Calculated properties

[r2SCAN+rVV10] γ-Sn₃N₄: incompressibility = 192 GPa; vs experiment: bulk modulus = 149 GPa (γ, spinel, equation of state)
[DFT (r2SCAN)] delafossite CoPdO₂ [R3̄m, rhombohedral]: incompressibility = 227 GPa; vs experiment: bulk modulus = 224 GPa (3-layer polytype, powder, high-pressure XRD to 10 GPa)